First-principles data

r²SCAN gives InAlN2 (space group Pna21) a mean atomic volume of 12.7 Å^3/atom.

vdW-DF2 predicts that orthorhombic Sn3Pd2Ni6Sb (space group Pmm2, #25) has a mean atomic volume of 18.3 Å^3/atom.

PBEsol predicts that orthorhombic VZr2Hf4Sb2 (space group Amm2, #38) has a mean atomic volume of 20.7 Å^3/atom.

r²SCAN predicts that tetragonal CdMg5YLa (space group P4/mmm, #123) has a mean atomic volume of 24.7 Å^3/atom.

r2SCAN+rVV10 gives Sr2CaMg3 (space group P4/mmm) a mean atomic volume of 34.7 Å^3/atom.

MACE-MPA-0 (machine-learned potential) gives L11-ordered CuAu a mean atomic volume of 15.4 Å^3/atom. Experimentally, CuAu (P4/mmm) has a volume of 14.39 Å³/atom (diffraction).

r²SCAN predicts that tetragonal Pd2Ru2SbAs (space group P-4m2, #115) has a mean atomic volume of 17.2 Å^3/atom.

r2SCAN+rVV10 predicts that ScPd6Pb2 (space group P-62m) has a mean atomic volume of 17.4 Å^3/atom.

r2SCAN+D3(BJ)-ATM predicts that monoclinic GaZn8Ag2 (space group C2/m, #12) has a mean atomic volume of 14.9 Å^3/atom.

r²SCAN predicts that orthorhombic InPd2Ag4Sb (space group Immm, #71) has a mean atomic volume of 18.1 Å^3/atom.

r²SCAN predicts that monoclinic SnCdAg2Te3Se (space group Cm, #8) has a mean atomic volume of 32.4 Å^3/atom.

r²SCAN gives tetragonal Ga3NbTi4 (space group I4/mmm, #139) a mean atomic volume of 16.0 Å^3/atom.